NaAgSe (sodium silver selenide) in P4/nmm
functional: PET-MAD-S 1.6 (machine-learned potential)
bulk modulus: 38 GPa

Mg$_{2}$CdZnO$_{4}$ (magnesium cadmium zinc oxide) in P3m1
functional: GW (G₀W₀@PBEsol)
calculated smallest direct gap: 2.162 eV

Mg$_{2}$Zn$_{2}$STe$_{3}$ in Pmm2
functional: PBEsol
calculated band gap: 1.1 eV

ScInGa2O6 in Cm, +2% biaxial strain in the (001) plane, other dimensions held
functional: LDA
calculated band gap: 1.5 eV

Ba$_{3}$ZrTi$_{2}$O$_{9}$ (barium zirconium titanium oxide) in P-3m1, strained +4.5% in shear between [0001] and [1-100]
functional: PBE
calculated smallest direct gap: 2.230 eV

hexagonal close-packed technetium
functional: PET-OMat-S (machine-learned potential)
volume: 14 Å³ per atom
experimental value: volume = 14.30 Å³/atom (diffraction)

monoclinic Cd2SeSO8 in Pm, #6, -1% (001) biaxial strain
functional: PBE
volume: 14 Å³ per atom

RhCo$_{3}$ intermetallic in Pmm2
functional: PBE
longest distance from Co to its first shell of neighbours: 2.640 Å

TiCoCuPt intermetallic in P4mm
functional: LDA
remark: doubtful
density of states within about 0.2 eV of the Fermi level: 0.526 states/eV per atom
mean Fermi velocity: 2.212 10⁵ m/s

MoSTe in R3m, ε$_{biax}$ = -3% in the (0001) plane
functional: PBE+D3(BJ)
energy relative to the unstrained cell: 26.11 meV/atom
mean in-plane stress, positive in tension: -7.027 GPa

Pb3ZrHfSnO9 in Pm
functional: PET-OMat-S (machine-learned potential)
volume: 15 Å³ per atom

rock-salt VC in Fm-3m
functional: AM05
elastic constant C44: 197.8 GPa
Poisson's ratio (Hill average): 0.215
longitudinal speed of sound in a polycrystal: 10.27 km/s
transverse speed of sound in a polycrystal: 6.181 km/s
elastic Debye temperature: 987.7 K
experimental value: Poisson's ratio = 0.22 (cubic)

WCrO$_{6}$ (tungsten chromium oxide) in P4/mmm
functional: PBE
density of states within about 0.2 eV of the Fermi level: 0.393 states/eV per atom
spin polarisation near the Fermi level: -31.31 %
largest spin moment on one atom: 0.169 μB

CuMn$_{4}$AlSe$_{8}$ (copper manganese aluminum selenide) in F-43m
functional: PBE
energy of formation: -0.5 eV per atom

silver diphosphide in P2$_{1}$/c
functional: PBE+D4
volume: 18 Å³ per atom
experimental value: volume = 18.76 Å³/atom (diffraction)

In$_{4}$Te$_{2}$SeS in Fmm2
functional: PBEsol
longest distance from In to its first shell of neighbours: 3.472 Å

PbSi$_{2}$N$_{4}$ in P2$_{1}$/m
functional: HSE06@PBE
calculated smallest direct gap: 2.280 eV

GaAlAs$_{2}$ (gallium aluminum arsenide) in Cm, -1.6% strain applied along the [100] axis
functional: GFN1-xTB (tight binding)
volume: 23 Å³ per atom

Sc$_{2}$AlInN$_{4}$ (scandium aluminum indium nitride) in Imma, Imma ordering, 46% unlike pairs
functional: PET-MAD-S 1.6 (machine-learned potential)
energy relative to the P2/m order: 2.057 meV/atom

SnC in P63mc
functional: PBEsol
calculated smallest direct gap: 0.681 eV

Y$_{2}$GaAlN$_{4}$ (yttrium gallium aluminum nitride) in Cm
functional: PET-OMat-S (machine-learned potential)
energy of formation: -1.1 eV per atom

In$_{5}$P$_{3}$As$_{2}$ in R3m
functional: r2SCAN
calculated band gap: 0.6 eV
experimental value: In5P3As2 (alloy, F-43m): band gap = 0.93 eV (film, 4 K, photoluminescence)

HfTa$_{2}$NbC$_{4}$ (hafnium tantalum niobium carbide) in Cm
functional: r2SCAN
shortest distance from C to its first shell of neighbours: 2.229 Å
longest distance from C to its first shell of neighbours: 2.281 Å

Pd$_{5}$IrGeSi$_{2}$ in Amm2, ε$_{biax}$ = -1.5% in the (010) plane
functional: r2SCAN
longest distance from Si to its first shell of neighbours: 2.804 Å
strain normal to the (010) plane: 2.050 %